Simulation summary

crystal; space group; system; theory; remark; result; observed
Mo2Cr; P-3m1; (0001) surface, 13.2 Å thick; SOGGA; -; electron work function 3.90 eV; -
HfCoPdIn; F-43m; -; PBEsol+DMFT; -; "largest screened d-shell local moment in the paramagnetic phase 0.729 μB; highest instantaneous on-site magnetic moment of the d electrons 1.527 μB"; -
BaCoO2; P3121; neutral Co vacancy, 36-atom cell; DFT-PBEsol; -; "density of states within about 0.4 eV of the Fermi energy 0.555 states/eV per atom; spin polarization near EF -72.01 %; total spin moment per cell 26 μB; largest local spin magnetic moment μ_spin 2.396 μB"; -
MgScNi; Cmcm; (001) surface, 5.7 Å thick; DFT-r2SCAN; -; electron work function 3.63 eV; -
Mo2VSe6; Cm; neutral Se vacancy (site 5 of 6), 27-atom cell, from the pure elements; rVV10; -; formation enthalpy 2.21 eV; -
La2BiO2; I4/mmm; -; DFT-r2SCAN; -; "lattice constant a 4.078 Å; c lattice constant 14.23 Å"; a = 4.084 Å (powder)
EuCd2Sb2; P-3m1; (0001) surface, 7.4 Å film; DFT-PBEsol; -; "mean nearest-neighbor separation 2.861 Å; vertical distance between the film's topmost and bottommost nuclei 4.732 Å; minimum distance between any two atoms 2.747 Å"; -
Y3Ni2AuIn3; P31m; -; optB88-vdW; -; density of states within about 0.4 eV of the Fermi energy 0.638 states/eV per atom; -
Ba2MgB2S6; C2/m; (100) surface, 9.9 Å thick; HISS+SOC; -; calculated energy gap 3.22 eV; -
ZrInTe; P4/nmm; I_{Te}, 1 out of 8; DFT-r2SCAN; -; "lattice constant a 4.042 Å; c lattice constant 8.978 Å; ⟨dNN⟩ (dopant site, 5-fold coordination) 3.094 Å; relative change in volume per atom 0.437 %"; -
Ti2Nb2CN3; P4mm; (110) surface, 6.5 Å film; r2SCAN+rVV10; -; electron work function 3.01 eV; -
ScZrTe; P4/nmm; (101) surface, 10.9 Å thick; DFT-r2SCAN; -; calculated energy gap 0.00 eV; -
RbKMnF6; F-43m; (110) surface, 8.8 Å thick; r2SCAN+rVV10; -; largest local spin magnetic moment μ_spin 2.561 μB; -
Mg8ScPt6; R-3; (0001) surface, 10.8 Å film; DFT-HSE06; doubtful: it includes the strain energy of another functional's geometry; E_surf 0.92 J/m²; -
SrY2F8; C2; (001) surface, 15.4 Å thick; TM; -; calculated energy gap 6.23 eV; -
Ni2ZnSn3Pb; Cm; -; DFT-r2SCAN; -; ΔHf -0.07 eV atom⁻¹; -
UOS; P4/nmm; (100) surface, 7.5 Å thick; DFT-PBEsol; -; "mean nearest-neighbor separation 2.359 Å; vertical distance between the film's topmost and bottommost nuclei 5.913 Å; minimum distance between any two atoms 2.117 Å"; -
Co2Pt2NiAl; -; thin film exposing the (010) face, ~7 Å thick, indexed on the ordered crystal's axes, outermost Al replaced by Ru; DFT-r2SCAN; -; "density of states within about 0.2 eV of the Fermi energy 0.725 states/eV per atom; spin polarization near EF -58.44 %; largest local spin magnetic moment μ_spin 2.213 μB"; -
V4SiSe8; F-43m; (001) surface, 10.0 Å thick; DFT-PBEsol; -; electron work function 4.68 eV; -
Mg2Zn8Se8TeS; C2; -; DFT-HSE06; -; "density ρ 4.732 g/cm³; mean nearest-neighbor separation 2.464 Å; lattice constant a 5.753 Å; lattice parameter b 28.91 Å; c lattice constant 5.752 Å; β (conventional cell) 90.00 °"; -
TlCl3; C2/m; -; PET-OMat-S+D3(BJ) (machine-learned potential); -; mean atomic volume 28.4 Å^3/atom; -
BaCaAl4Se4Te4; C222; -; DFT-HSE06; -; "density ρ 4.266 g/cm³; mean nearest-neighbor separation 2.597 Å; lattice constant a 6.505 Å; lattice parameter b 11.58 Å; c lattice constant 11.49 Å; Ba–neighbour distance averaged over the 8 closest atoms 3.520 Å"; -
TlMnAlF6; P312; Cl substituting for F, 1 in 18; DFT-PBEsol; -; "total spin moment per cell 15 μB; largest local spin magnetic moment μ_spin 4.342 μB"; -
Hf4VS9Te; P3m1; -; r2SCAN+D3(BJ); -; "density of states within about 0.4 eV of the Fermi energy 0.185 states/eV per atom; spin polarization near EF 57.33 %; largest local spin magnetic moment μ_spin 1.505 μB"; -
GdTl9Te6; I4/m; Zn_{Tl} (9-fold site), 1 out of 18; DFT-r2SCAN; -; "calculated max. energy gap near EF 0.310 eV; calculated occupied-unoccupied gap 0.000 eV"; -
Mn2FeGa; Fm-3m; -; DFT (LDA); -; magnetic moment 1.83 μB per atom; Mn2FeGa (tetragonal Heusler (D0_22-type), I4/mmm): saturation moment per atom 0.1775 μB (5 K, magnetometry)
ZrNAt; Pmmn; -; PET-MAD-S 1.6+D3(BJ) (machine-learned potential); -; mean atomic volume 25.1 Å^3/atom; -
Fe7GaN2; Fm-3m; S_{N}, 1 out of 8; mBEEF; -; "density of states within about 0.4 eV of the Fermi energy 0.668 states/eV per atom; spin polarization near EF -53.04 %; total spin moment per cell 63.48 μB; largest local spin magnetic moment μ_spin 3.000 μB"; -
WRuB4; P-6m2; -; DFT-PBEsol; -; mean atomic volume 9.1 Å^3/atom; -
InGa2Sn; P4/nmm; (100) surface, 4.9 Å thick; DFT-r2SCAN; -; E_surf 0.33 J/m²; -
Hf2Zr2TaS10; P-3m1; -; HSE12; -; density of states within about 0.4 eV of the Fermi energy 0.157 states/eV per atom; -
full-Heusler Co2MnGa; -; In_{Mn}, 1 out of 8; DFT-r2SCAN; -; "density of states within about 0.4 eV of the Fermi energy 0.792 states/eV per atom; spin polarization near EF -4.60 %; total spin moment per cell 34.12 μB; largest local spin magnetic moment μ_spin 3.163 μB"; -